Computed values

NaNbN2 in R-3m, +3% biaxial strain in the (0001) plane
functional: DFT (LDA)
theoretical minimum direct energy gap: 1.159 eV

Sc₄AlN₅ in Immm, orthorhombic, (001) plane strained biaxially by +4.5%, remaining dimensions unchanged
functional: DFT (r2SCAN)
strain energy per atom: 68.35 meV atom⁻¹
mean in-plane stress σ_∥ (positive = tensile): 20.46 GPa

Sn₂CdZnO₄ in P4/mmm, tetragonal
functional: DFT-PBEsol
DOS near E_F (about ±0.2 eV): 0.177 states/eV per atom

NiCu in Cmmm, orthorhombic
functional: DFT (r2SCAN)
remark: doubtful: it includes the strain energy of another functional's geometry
formation enthalpy: 0.09 eV/atom

Sc3Ga2N5 in C2/m, -0.75% biaxial strain in the (100) plane
functional: DFT-PBEsol
average volume per atom: 10.4 Å3/atom

LiNa₂SbI₆ in P4/m, tetragonal
functional: SevenNet-l3i5+D3(BJ) (machine-learned potential)
remark: without LO-TO splitting
highest-frequency Γ mode without LO–TO splitting: 204 cm⁻¹

RbBe₂BO₃F₂ in R32, rhombohedral, lattice fixed to that of CsBe₂BO₃F₂
functional: HSE06@PBE
theoretical energy band gap: 7.44 eV
lab value: unstrained RbBe2BO3F2 (R32): optical gap = 7.75 eV (UV absorption edge)

PbCd3Se2Te2 in Cm
functional: DFT-PBE
theoretical energy band gap: 0.87 eV

TiZn₂ in Fd3̄m, cubic, starting from the Fd-3m phase
functional: DFT (LDA)
remark: doubtful: it includes the strain energy of another functional's geometry
formation enthalpy: -0.22 eV/atom

Na₂H₂SbCl in Pm, monoclinic, pressurized to 3 GPa
functional: PET-MAD-S 1.6 (machine-learned potential)
average volume per atom: 18.4 Å3/atom

ZrPtSe4 in P-3m1
functional: GFN1-xTB (tight binding)
remark: doubtful: it relaxed to a cell whose proportions differ from the given one's by over 8%; without LO-TO splitting
highest-frequency Γ mode without LO–TO splitting: 208 cm⁻¹

HfRu₃Nb₂N₆ in P3m1, trigonal
functional: r2SCAN+SOC
remark: doubtful: it includes the strain energy of another functional's geometry
formation enthalpy: -0.40 eV/atom

Hf3ZrO8 in I-42m
functional: SevenNet-0 (machine-learned potential)
average volume per atom: 11.4 Å3/atom

TiGe₂O₆ in C2, monoclinic, (001) plane strained biaxially by +2.25%, remaining dimensions unchanged
functional: PET-MAD-S 1.6 (machine-learned potential)
strain energy per atom: 2.664 meV atom⁻¹
mean in-plane stress σ_∥ (positive = tensile): 1.242 GPa

Cs₄SnS₄ in P4̄3m, cubic, uniaxial strain ε = +0.75% along [110]
functional: HSE06@PBE
theoretical minimum direct energy gap: 3.193 eV

B₂NAs in P3m1, trigonal
functional: DFT-PBEsol
density ρ: 4.742 g cm⁻³
avg. NN distance r_NN: 1.721 angstrom
a-axis length: 2.987 angstrom
cell length c: 5.009 angstrom
mean distance between the B site and its first-shell neighbors: 1.738 angstrom

Pt₆GeSi₂ in P6̄, hexagonal, uniaxial strain ε = +1% along [0001]
functional: SCAN
DOS near E_F (about ±0.2 eV): 0.199 states/eV per atom

Ag₂InSn in P3m1, trigonal
functional: DFT (LDA)
remark: doubtful
DOS near E_F (about ±0.2 eV): 0.372 states/eV per atom

CaMgCoF₆ in P3̄1c, trigonal
functional: PBE+U
a-axis length: 5.294 angstrom
cell length c: 9.803 angstrom

WTe2, sheet
functional: Stillinger-Weber (force field)
remark: without LO-TO splitting
highest-frequency Γ mode without LO–TO splitting: 264 cm⁻¹

Ga₄TeSe₂S in P3m1, trigonal, -1.5% equibiaxial strain in (0001)
functional: hybrid DFT (HSE06)
theoretical minimum direct energy gap: 1.351 eV

MgZnSe₂ in Pmn2₁, orthorhombic
functional: DFT-PBEsol
wavenumber of the lowest-lying optical phonon at the Brillouin zone centre (negative if imaginary): 51.96 cm⁻¹

Mo4HgPb in C2/m, at 6 GPa
functional: DFT-PBEsol
longest Hg bond length in the first coordination shell: 3.295 angstrom
volume strain ε_V: -3.027 %

TiVO4 in Pmmm
functional: DFT (r2SCAN)
total magnetic moment per atom: 0.17 μ_B/atom

Sr₂Mn₂ZnSn₃ in I4mm, tetragonal
functional: DFT-PBEsol
total magnetic moment per atom: 0.75 μ_B/atom

Si₄GeC₂Sn in Pm, monoclinic, +4.5% equibiaxial strain in (100)
functional: DFT-PBEsol
a-axis length: 5.877 angstrom
unit-cell edge length b: 3.465 angstrom
cell length c: 6.701 angstrom
density ρ: 3.989 g cm⁻³
avg. NN distance r_NN: 2.002 angstrom
min. Sn–1NN distance: 2.230 angstrom

MgEr₂Ni₂ in P4/mbm, tetragonal
functional: DFT-PBE
a-axis length: 7.276 angstrom
cell length c: 3.701 angstrom

Ag6O2ClI in P4/mmm
functional: DFT-PBE
average volume per atom: 19.3 Å3/atom

Sn₃P₄ in I4̄3d, cubic, pressurized to 20 GPa
functional: DFT-PBE
DOS near E_F (about ±0.4 eV): 0.517 states/eV per atom

Hf₂TiS₆, ultrathin sheet, biaxial strain ε_∥ = +1.5%
functional: DFT-PBEsol
valence band maximum below the vacuum level: 6.23 eV

Ta₃NbO₁₀ in Pm, monoclinic, -2.4% equibiaxial strain in (001)
functional: DFT-PBEsol
directionally averaged hole effective mass (harmonic mean): 1.900 mₑ
strain energy per atom: 13.48 meV atom⁻¹
mean in-plane stress σ_∥ (positive = tensile): -5.523 GPa

NiPd in P4mm, tetragonal
functional: RPBE
total magnetic moment per atom: 0.50 μ_B/atom